First-principles data

PBEsol run on Ta5W3C8 in R-3m finished: density of states within about 0.4 eV of the Fermi level = 0.364 states/eV per atom
PBE run on alpha-Sn in Fd-3m finished: bulk modulus = 34 GPa [measured: bulk modulus = 43 GPa (diamond cubic (alpha))]
PBE run on ε-Ag3Sn in Pmmn finished: volume = 19.6 Å³ per atom [measured: volume = 18.49 Å³/atom (diffraction)]
HSE06@PBE run on ordered WS0.25Se1.75 in P3m1, +1% biaxial strain in the (0001) plane finished: calculated band gap = 1.15 eV